formula  space group  system  theory  result  experimental value
zinc metagermanate (ZnGeO3)  C2/c  uniaxially strained by +3.6% along [001], zero transverse strain  rigid-ion Morse (force field)  E_strained − E_unstrained 10.01 meV/atom; longitudinal stress in uniaxial tension (+) or compression (−) 6.704 GPa  -
LiPtIn2  Fm-3m  -  PBEsol  crystal density 10.41 g/cm³; average nearest-neighbor distance 2.817 Å; a-axis length 6.506 Å; ⟨d⟩ from the Pt site to its 8 NNs 2.817 Å  -
indium nitride (InN)  -  -  PBE  bulk elastic modulus 121 GPa  bulk modulus 126 GPa (powder)
nitratine (NaNO3)  R-3c  +1.2% biaxial strain in the (0001) plane  PBEsol  wavenumber of the lowest-lying optical phonon at the Brillouin zone centre (negative if imaginary) 70.00 cm⁻¹; average high-frequency dielectric constant 2.275; static refractive index n(0) averaged over directions 1.508; double refraction (ne − no) -0.231  unstrained NaNO3 (nitratine, R-3c): refractive index 1.5 (at 589 nm, mean refractive index); unstrained NaNO3 (nitratite, R-3c): size of the birefringence 0.251 (at 589 nm, uniaxial negative)
barium monogermanide (BaGe)  Cmcm  uniaxial strain ∥ [001]: +2%  r2SCAN  N(EF) 0.222 states/eV per atom  -
Sn2S3Se  Cm  Cm ordering, 38% unlike pairs  HSE06+D3(BJ)  calculated electronic band gap 1.52 eV  -
CaCo2B2  Fddd  -  PBE  total magnetic moment per atom 0.00 μB/atom  -
magnesium iodide (MgI2)  R-3m  (0001)-plane biaxial strain: -1.5%  HSEsol  calculated electronic band gap 4.05 eV  -
Cd3In2GeO8  Cm  -  LDA  smallest first-neighbour distance of oxygen 1.759 Å; largest O–ligand distance in the first coordination shell 2.220 Å  -
In4PAsSb2  R3m  +2% (0001) biaxial strain, out-of-plane dimension fixed  PBEsol  E_strained − E_unstrained 8.501 meV/atom; average in-plane stress (σxx + σyy)/2 (tensile > 0) 2.133 GPa  -
Cu2InGaO4  P-3m1  -  r2SCAN  formation energy from the elements -1.36 eV per atom  -
ScGaO3  R32  (0001)-plane biaxial strain: -2.4%  r2SCAN  E_strained − E_unstrained 16.15 meV/atom; average in-plane stress (σxx + σyy)/2 (tensile > 0) -10.31 GPa  -